Q: What does r2SCAN give for O3-NaScO2?
A: The volume is 11.6 Å³/atom.
As measured, NaScO2 (R-3m) has a volume of 11.77 Å³/atom (diffraction).

Q: What does PBEsol give for TbNiIn2 in Cmcm?
A: The mean linear thermal expansion at 300 K in the full quasi-harmonic approximation by PBEsol is 14.4 10⁻⁶/K and the share of the other modes' expansion at 300 K that stiffening modes cancel, by PBEsol is 0.0 %.

Task: estimate the HSE06 with spin-orbit coupling result for Rb2AgYF6 in I4/m.
Answer: computed band gap 4.93 eV

Task: estimate the r2SCAN+D4 result for YTeBr in P21/m.
Answer: mean electron effective mass 0.68 m_e

Task: estimate the r2SCAN result for rhombohedral AgBiSe2 in R-3m.
Answer: mean electron effective mass 0.19 m_e

Q: What does r2SCAN+D4 give for TeI2Br in C2/m?
A: The density is 4.41 g/cm³ and the energy above competing phases is 76 meV/atom.

Task: estimate the HSE06 result for Nb2SbO7F in Cmmm.
Answer: computed band gap 3.23 eV

Q: What does r2SCAN give for ScNiPH in P-6m2?
A: The lowest optical vibration at Γ is -85 cm⁻¹ and the highest vibration at Γ, without the longitudinal shift is 985 cm⁻¹.

Task: estimate the r2SCAN result for K2LiBF6 in Fm-3m.
Answer: density 3.21 g/cm³, energy above competing phases 321 meV/atom and cohesive energy 4.33 eV/atom

Q: What does PBE give for CaRhGeH in P4/nmm?
A: The volume is 16.3 Å³/atom.

Task: estimate the r2SCAN result for K2CdP2O7 in C2/c.
Answer: volume 13.9 Å³/atom
In the lab, it shows a volume of 13.78 Å³/atom (diffraction).

Q: What does PBEsol, from the optical spectrum give for Ba5Nb2Pd4 in P4/mmm (wavelength: 633, thickness: 10)?
A: The plasma energy of the free electrons is 2.36 eV.

Q: What does r2SCAN give for cubic antiperovskite Ca3GeO?
A: The formation energy is -1.74 eV/atom.

Q: What does r2SCAN give for Li6B3Sb in C2/m?
A: The lowest plasma frequency of any direction is 0.94 eV, the highest plasma frequency of any direction is 6.92 eV, the root-mean-square Fermi velocity is 9.77 10⁵ m/s, the resistivity times mean free path is 28.0 10⁻¹⁶ Ω m², the resistivity times mean free path, along the best axis is 10.1 10⁻¹⁶ Ω m² and the resistivity times mean free path, along the worst axis is 529.6 10⁻¹⁶ Ω m².

Task: estimate the LDA result for NaHfSe2 in P-3m1.
Answer: net magnetic moment 0.00 μB/atom

Task: estimate the optB86b-vdW result for (NO)(PF6) (nitrosonium hexafluorophosphate) in R3.
Answer: net magnetic moment 0.00 μB/atom